Computed values

* trigonal Mo4Cr3Nb2 (space group P-3m1): MACE-MPA-0 (machine-learned potential) lowest Γ-point phonon frequency excluding acoustic modes (imaginary reported as negative) 128.1 cm⁻¹
* monoclinic GeH4 (space group C2/c): evGW@r²SCAN computed E_gap 3.89 eV
* monoclinic Ba2GeO4 (space group P2_1/c): DFT (PBEsol) atomic volume 16.7 Å³/atom
* ZrTe2O6 (space group P-3m1): DFT-LDA computed E_gap 3.47 eV
* rhombohedral COTe (space group R3m), +2% uniaxial strain along [11-20], other dimensions held: r²SCAN+D3(BJ) strain energy 0.307 meV atom⁻¹, applied uniaxial stress (σ > 0 for tension) 0.174 GPa
* monoclinic Ga2Tl2S3Te (space group Pm): r2SCAN meta-GGA crystal density 6.184 g/cm³, average nearest-neighbor distance 2.498 Å, lattice parameter a 5.035 Å, lattice parameter b 3.949 Å, c-axis length 10.43 Å, conventional-cell β 91.31 deg
* Cd2SeTe (space group P4/nmm), +3% uniaxial strain along [100]: TM near-Fermi-level density of states (DOS, window half-width ≈ 0.2 eV) 0.271 states/eV per atom
* hexagonal BiBaK (space group P-62m): PET-OMat-S (machine-learned potential) lowest Γ-point phonon frequency excluding acoustic modes (imaginary reported as negative) 36.46 cm⁻¹
* VFe8 (space group I4/mmm): r2SCAN meta-GGA (remark: doubtful) magnetization M 1.92 μB per atom
* tetragonal Ir3MoTi2Hf2 (space group I-4m2), +1% biaxial strain in the (001) plane, other dimensions held: DFT (PBEsol) (remark: doubtful: the average over energy may be far from the value at the Fermi level itself, and can even change the other way) near-Fermi-level density of states (DOS, window half-width ≈ 0.2 eV) 0.484 states/eV per atom
* tetragonal InNi2Pd (space group P4/mmm): PET-OMat-S (machine-learned potential) elastic stiffness c44 79.69 GPa, Voigt-Reuss-Hill Poisson ratio ν_VRH 0.343, longitudinal sound speed in the polycrystalline material 4.706 km/s, transverse acoustic velocity vT in polycrystalline form 2.302 km/s, Debye temperature from elastic wave velocities 317.9 K
* tetragonal SnHf2 (space group I4/mmm), +3% biaxial strain in the (001) plane, other dimensions held: DFT-LDA computed E_gap 0.00 eV
* BiInSe3 (space group R3m): HISS+SOC computed E_gap 0.85 eV [experimental value: BiInSe3 (alloy, R-3m): band gap 0.85 eV (film, optical)]
* CaLa2Zn6 (space group P6/mmm): PET-OMat-S (machine-learned potential) (remark: without LO-TO splitting) top zone-centre optical mode 174 cm⁻¹
* ScIn3C3 (space group P63/mmc): r2SCAN meta-GGA crystal density 6.526 g/cm³, average nearest-neighbor distance 2.277 Å, lattice parameter a 3.658 Å, c-axis length 18.68 Å, mean first-shell distance ⟨R⟩ for the In site 2.274 Å
* ZrSiTe, sheet, +3% uniaxial strain along a shortest lattice vector, other dimensions held: DFT (PBEsol) (remark: doubtful) strain energy 10.29 meV atom⁻¹
* Ca6HfS8 (space group Fm-3m): SCAN CBM effective mass 0.58 mₑ
* monoclinic In2Ni4Au3 (space group C2/m), -2% biaxial strain in the (001) plane: r2SCAN meta-GGA lattice parameter a 7.865 Å, lattice parameter b 4.021 Å, c-axis length 8.377 Å, crystal density 13.35 g/cm³, average nearest-neighbor distance 2.617 Å, shortest center-to-vertex distance in the In coordination polyhedron 2.623 Å
* SnS2 (space group Fd-3m), at 2 GPa: MN15-L CBM effective mass 0.38 mₑ
* Cu4Cd2SiGeS8 (space group Amm2): HSE12s computed minimum direct energy gap 2.155 eV
* tetragonal AlKSe2 (space group I-42d), at 2 GPa: MACE-MPA-0+D3(BJ) (machine-learned potential) atomic volume 25.9 Å³/atom
* cubic CuSmO3 (space group Pm-3m): PBEsol+SOC magnetization M 0.97 μB per atom
* tetragonal Ga5NiLu (space group P4/mmm): optB86b-vdW heat of formation -0.45 eV per atom
* rhombohedral HfFeF6 (space group R-3): vdW-DF-cx computed E_gap 0.00 eV
* CrRhPtPd (space group P4mm), +3% biaxial strain in the (100) plane, other dimensions held: DFT (PBEsol) magnetization M 0.00 μB per atom
* Ru3RhAl4 (space group Cmmm): PET-OMat-S (machine-learned potential) atomic volume 13.5 Å³/atom
* V3FeAl2C2 (space group P3m1): SCAN+rVV10 near-Fermi-level density of states (DOS, window half-width ≈ 0.2 eV) 0.417 states/eV per atom, spin polarization near EF -22.45 %, maximum site-projected spin moment 1.750 μ_B
* rhombohedral In3AlCd2S8 (space group R-3m): r2SCAN meta-GGA (remark: doubtful) direction-averaged hole mass mh (harmonic mean) 1.238 mₑ
* Sr2Pd3MgBi4 (space group P-4m2): DFT (PBEsol) atomic volume 25.7 Å³/atom
* orthorhombic ZnPdLa (space group Pnma), +2% uniaxial strain along [001]: DFT (PBEsol) computed E_gap 0.00 eV
* rhombohedral ordered In0.375Ga0.625As (space group R3m), R3m order with 38% unlike pairs: r2SCAN meta-GGA heat of formation -0.40 eV per atom
* trigonal Sn6CuAu3Ni2 (space group P-31c): r2SCAN meta-GGA lattice parameter a 7.189 Å, c-axis length 10.65 Å, crystal density 10.34 g/cm³, average nearest-neighbor distance 2.629 Å, shortest center-to-vertex distance in the Sn coordination polyhedron 2.625 Å, first-shell Sn bond distance (max.) 2.864 Å